Simulation summary

At the PBEsol level, MgCdSTe in P3m1 (remark: without LO-TO splitting) shows a highest optical phonon frequency at Γ of 343 cm-1. According to LDA, LaAuZn2Ga in I-4m2 has a V/N of 19.0 Å^3/atom. According to r2SCAN+D4, Cd<sub>2</sub>Zn<sub>2</sub>S<sub>3</sub>Te in #160 (-3% biaxial (0001) strain at constant perpendicular cell length) has a strain-induced change in total energy of 19.18 meV/atom and an average in-plane stress (tensile positive) of -4.517 GPa. At the r²SCAN level, Si in #12 (under 1 GPa) shows a V/N of 20.7 Å^3/atom. Experiment gives Si (Fd-3m) at ambient pressure a volume of 20.02 Å³/atom (diffraction). According to MACE-MPA-0 (machine-learned potential), MgLaLuSiO<sub>6</sub> in #146 has an aggregate shear-wave velocity V<sub>S</sub> of 3.480 km/s and a θ<sub>D</sub> from the mean sound velocity of 517.7 K. According to TM, CaBiBO<sub>4</sub> in #12 has a computed energy band gap of 3.62 eV. At the MACE-MPA-0 (machine-learned potential) level, lead bismuth titanium oxide (PbBi<sub>2</sub>TiO<sub>6</sub>) in #146 (remark: without LO-TO splitting) shows a highest optical phonon frequency at Γ of 569 cm-1. According to HSE06, MgCd3Se2Te2 in Amm2 has a computed energy band gap of 1.67 eV. At the r²SCAN level, nickel germanide (Ni<sub>3</sub>Ge) in #194 shows a min. optical phonon freq. at Γ (imag. as negative) of 47.30 cm-1. According to HSE06, Cd<sub>3</sub>InGa<sub>2</sub>Sb<sub>3</sub>S<sub>3</sub> in #8 has a harmonic average of the effective mass of holes over crystal directions of 0.143 m₀ and a formation energy referenced to the R3m phases of CdGaSbS and CdInSbS of -0.745 meV/atom. According to LDA, V2TiMoSi4 in Pm has an electronic density of states near the Fermi level (within about 0.2 eV) of 0.859 states/eV per atom. At the r²SCAN level, FePt2 in C2/m shows a V/N of 14.4 Å^3/atom.